First-principles data

When Cu4Al3 (R3, no. 146) is calculated with PET-MAD-S 1.6 (machine-learned potential), the mean atomic volume is 12.9 Å3/atom.

We ran GGA-PBEsol on PbHg4S3Te2 (I4/mmm, no. 139) and found that its mean atomic volume is 24.3 Å3/atom.

When Cu2ZnGeSTe3 (Cm, no. 8) (-2.4% equibiaxial strain in (001)) is calculated with r²SCAN, the mean atomic volume is 24.3 Å3/atom.

When TaRhCu4 (F-43m) is calculated with SCAN+rVV10, the mean atomic volume is 12.3 Å3/atom.

When Cu3Ag3In2 (R-3m, no. 166) (+1.5% equibiaxial strain in (10-10)) is calculated with PET-OMat-S (machine-learned potential), the mean atomic volume is 17.0 Å3/atom.

When Hf3TiPt6 (Amm2) (+0.5% biaxial strain in the (001) plane) is calculated with PET-OMat-S (machine-learned potential), the mean atomic volume is 17.5 Å3/atom.

We ran HSE06 on YScAl2N4 (I-4m2, no. 119) and found that its mean atomic volume is 10.9 Å3/atom.

When CaSn2 (R-3m, no. 166) is calculated with WC, the mean atomic volume is 30.9 Å3/atom.

When TaIrCoCu (F-43m) is calculated with MACE-MPA-0 (machine-learned potential), the mean atomic volume is 13.9 Å3/atom.

Experimentally, LaNbO4 (C2/c) has a volume of 13.85 Å³/atom (diffraction). We ran r²SCAN on monoclinic LaNbO4 (remark: doubtful: the cell's symmetry or starting geometry may have kept it from a lower structure) and found that its mean atomic volume is 14.2 Å3/atom.

We ran PET-OMat-S (machine-learned potential) on HoAl2 (Fd-3m) (+2.4% uniaxial strain along [001]) (remark: not the ground state) and found that its mean atomic volume is 20.4 Å3/atom.

When CoRu2Sb (Fm-3m, no. 225) (+1% equibiaxial strain in (111)) is calculated with r²SCAN+rVV10, the mean atomic volume is 14.5 Å3/atom.